DFT results

[r2SCAN+rVV10] β-silver(I) molybdate: energy of formation = -1.3 eV per atom [observed: formation enthalpy = -840.9 kJ/mol]
[r²SCAN] WLa2O6 (space group Pmn2_1, no. 31): energy of formation = -3.3 eV per atom [observed: WLa2O6 (phase not stated): formation enthalpy = -2807 kJ/mol]
[HSE] calcium metagermanate (CaGeO3) (space group C2/c, no. 15): energy of formation = -2.4 eV per atom [observed: CaGeO3 (P-1): formation enthalpy = -1280 kJ/mol (298 K, thermochemical tables)]
[r²SCAN] Ti5Ge4 (space group P21/c), no spin: energy of formation = -0.7 eV per atom